Compound; Symmetry; Functional; Result; experiment
Nb₃Se₂; I4/mmm, No. 139; PBEsol+DMFT at 600 K with a fixed double counting, paramagnetic; "paramagnetic DMFT band gap 0.0 eV; DMFT mass enhancement 1.09; DMFT electronic specific heat coefficient per formula unit 4.5 mJ/(mol K²); instantaneous on-site magnetic moment m_inst (DMFT) 1.719 μB; long-lived local magnetic moment (DMFT) 0.08 μB"; -
kappa-AlCo₃C; -; r²SCAN; "G 123 GPa; Young's modulus 311 GPa"; -
BPS4; I222; the RPA on the volume (on r2SCAN's orbitals); RPA atomic volume 21.73 Å^3/atom; volume = 22.15 Å³/atom (diffraction)
Ta2Si; I4/mcm; r²SCAN; magnetic moment 0.00 μB/atom; -